SCC-DFTB+LJ (tight binding) predicts that triclinic C40H42 (P-1, triclinic) (at 1 GPa) has a calculated band gap of 1.7 eV. Experiment gives C40H42 (P-1) an optical gap of 2.47 eV (film, optical absorption onset).

HSE06 predicts that SnReS2Se2 (Pm) (at 4 GPa) has a calculated band gap of 0.0 eV.

r²SCAN+SOC predicts that Zr4HfAlN6 (C2/m) has a calculated band gap of 0.0 eV.

HISS predicts that tetragonal Ti2Nb2MoNi (P4mm, tetragonal) ((110) plane strained biaxially by -3%) has a calculated band gap of 0.0 eV.

PBEsol+DMFT gives tetragonal TiFe2Al (P4/mmm, tetragonal) (under biaxial strain of -2.25% in the (100) plane, other dimensions fixed) a calculated band gap of 0.0 eV.

r²SCAN predicts that KAg2PCl6 (R3) (+3% biaxial strain in the (0001) plane) has a calculated band gap of 2.9 eV.

PBEsol gives trigonal NbAl3CN3 (P3m1, trigonal) a calculated band gap of 0.0 eV.

HSE06+D3(BJ) gives monoclinic Pd2GeO6 (C2/m, monoclinic) a calculated band gap of 2.8 eV.

rSCAN predicts that tetragonal Pb2TiO4 (I4/mmm, tetragonal) (at 9 GPa) has a calculated band gap of 1.5 eV.

LDA predicts that trigonal TaOsAgO6 (P312, trigonal) ((0001) plane strained biaxially by +2%) has a calculated band gap of 0.0 eV.

HSEsol gives hcp Fe (P63/mmc, hexagonal) (uniaxial strain ∥ [1-100]: +3%) a calculated band gap of 0.0 eV. Experiment gives unstrained Fe (Im-3m) a band gap of 0 eV (a metal, no gap).

HSE06+D3(BJ) predicts that W3Se3S2Te (Cm) has a calculated band gap of 1.3 eV.